DFT results

Task: estimate the r²SCAN+rVV10 result for Mn substituting for Ti in O<sub>6</sub>ThTi<sub>2</sub> in C2/c, #15 (1-in-8 replacement).
Answer: computed widest gap near the Fermi level 2.902 eV and computed gap between filled and empty levels 2.902 eV

In experiments on BiFeO3 (R3c), the ordered moment is 4.11 μB (rhombohedrally distorted perovskite, single crystal, for Fe).
Q: What does HSE03 give for rhombohedral BiFeO<sub>3</sub> in R3c, #161?
A: The computed widest gap near the Fermi level is 3.379 eV, the computed gap between filled and empty levels is 3.379 eV and the largest spin moment on one atom is 3.928 μB.

Task: estimate the hybrid DFT (HSE06) result for O<sub>6</sub>Pb<sub>2</sub>TiZr in P4mm, #99.
Answer: computed widest gap near the Fermi level 3.498 eV and computed gap between filled and empty levels 3.498 eV

Q: What does DFT (r2SCAN) give for I substituting for Te in Ga<sub>4</sub>SSe<sub>2</sub>Te in P3m1, #156 (1-in-4 replacement)?
A: The computed widest gap near the Fermi level is 0.972 eV and the computed gap between filled and empty levels is 0.000 eV.

Q: What does DFT (LDA) give for a neutral Ga vacancy in Ga2Al2SbPAs2 in Fmm2 (32-atom cell) (remark: doubtful)?
A: The computed widest gap near the Fermi level is 0.573 eV.

Q: What does PBE0@PBE give for a neutral O interstitial in Al<sub>4</sub>AsSb<sub>3</sub> in P-43m, #215 (supercell of 32 atoms)?
A: The computed widest gap near the Fermi level is 2.027 eV and the computed gap between filled and empty levels is 2.027 eV.

Experimentally, BaZr0.5Sn0.5O3 (alloy, Pm-3m) has a band gap of 4.2 eV (UV-vis diffuse reflectance at room temperature).
Q: What does HSE06@PBE give for Ba<sub>2</sub>O<sub>6</sub>SnZr in P4/mmm, #123?
A: The computed widest gap near the Fermi level is 5.388 eV and the computed gap between filled and empty levels is 5.388 eV.

Task: estimate the revTPSS result for a neutral Te vacancy (3-fold site) in a sheet of GeSb2Se2Te2 (28-atom cell).
Answer: computed widest gap near the Fermi level 0.582 eV and computed gap between filled and empty levels 0.582 eV

Experimentally, unstrained GaSe (P63/mmc) has a band gap of 2.0 eV.
Task: estimate the PBE+D3 result for beta-GaSe in P6<sub>3</sub>/mmc, #194 (+2.4% biaxial strain in the (0001) plane).
Answer: computed widest gap near the Fermi level 0.404 eV and computed gap between filled and empty levels 0.404 eV

Q: What does DFT (LDA) give for a neutral Y-on-Sc antisite defect (site 1 of 2) in GaN<sub>6</sub>Sc<sub>4</sub>Y in P2/m, #10 (supercell of 24 atoms)?
A: The computed widest gap near the Fermi level is 0.222 eV and the computed gap between filled and empty levels is 0.222 eV.

Task: estimate the HSEsol result for a neutral As vacancy (site 3 of 3) in AlBAs2 in I212121 (32-atom cell).
Answer: computed widest gap near the Fermi level 0.752 eV, computed gap between filled and empty levels 0.000 eV, net spin moment of the cell 1 μB and largest spin moment on one atom 0.156 μB

Q: What does DFT (PBEsol) give for a neutral vacancy on the O sublattice (site 4 of 4) in monoclinic LaO<sub>4</sub>Ta in P2<sub>1</sub>/c, #14 (supercell of 24 atoms)?
A: The computed widest gap near the Fermi level is 2.859 eV and the computed gap between filled and empty levels is 0.480 eV.

Q: What does r²SCAN0 give for Si substituting for Ga (site 1 of 3) in InGa3S4 in P3m1 (1 in 12) (remark: doubtful)?
A: The computed widest gap near the Fermi level is 2.007 eV, the net spin moment of the cell is 0.500 μB and the largest spin moment on one atom is 0.028 μB.

Task: estimate the DFT (r2SCAN) result for As substituting for Se (site 2 of 2) in Pb3Se2Te in C2/m (8.33% As).
Answer: computed widest gap near the Fermi level 0.654 eV and computed gap between filled and empty levels 0.000 eV

Task: estimate the PBE+D3(BJ) result for a neutral Zn vacancy in Cd3ZnS4 in P-43m (32-atom cell) (remark: doubtful: the moment doesn't fit the electron count, so bands are partly filled on this k-mesh).
Answer: computed widest gap near the Fermi level 1.431 eV and computed gap between filled and empty levels 0.000 eV

Q: What does PBE0@PBE give for a neutral Se vacancy (site 6 of 9) in Cd10SSe9 in P1 (40-atom cell)?
A: The computed widest gap near the Fermi level is 2.437 eV and the computed gap between filled and empty levels is 2.437 eV.

Experiment gives AgO3Sb (Fd-3m) a band gap of 2.3 eV (powder, spectroscopic ellipsometry).
Q: What does rev-vdW-DF2 give for cubic pyrochlore AgO<sub>3</sub>Sb?
A: The computed widest gap near the Fermi level is 0.222 eV and the computed gap between filled and empty levels is 0.222 eV.

Q: What does LAK give for Cl substituting for Se in Mg<sub>4</sub>SeTe<sub>3</sub> in P-4m2, #115 (1-in-4 replacement)?
A: The computed widest gap near the Fermi level is 2.776 eV and the computed gap between filled and empty levels is 0.000 eV.

Experiment gives undoped ZnS (2H, P63mc) a band gap of 3.91 eV (2 K, gap at Gamma).
Task: estimate the DFT (PBE) result for P substituting for S in wurtzite ZnS in P63mc (12.5% P).
Answer: computed widest gap near the Fermi level 1.732 eV and computed gap between filled and empty levels 0.000 eV

Q: What does PBEsol+U give for F substituting for O (site 3 of 4) in GeO<sub>8</sub>SiZn<sub>4</sub> in P3m1, #156 (1-in-16 replacement)?
A: The computed widest gap near the Fermi level is 1.800 eV and the computed gap between filled and empty levels is 0.000 eV.

Task: estimate the HSE06@PBE result for KGaF4 in I-4m2.
Answer: computed widest gap near the Fermi level 7.667 eV and computed gap between filled and empty levels 7.667 eV

Q: What does PBEsol+D3(BJ) give for GeO<sub>8</sub>Si<sub>3</sub> in P2/m, #10?
A: The computed widest gap near the Fermi level is 3.842 eV and the computed gap between filled and empty levels is 3.842 eV.

Q: What does DFT (PBEsol) give for Fe substituting for Ga (site 1 of 3) in AlGa<sub>5</sub>N<sub>6</sub> in R3, #146 (dopant: Fe, 20%) (remark: doubtful: two programs disagree under PBEsol)?
A: The computed widest gap near the Fermi level is 0.561 eV and the computed gap between filled and empty levels is 0.561 eV.

Task: estimate the DFT (PBEsol) result for a neutral vacancy on the N sublattice (site 1 of 4) in N<sub>3</sub>Sc<sub>2</sub>Y in Pmmm, #47 (supercell of 24 atoms).
Answer: computed widest gap near the Fermi level 0.277 eV and computed gap between filled and empty levels 0.000 eV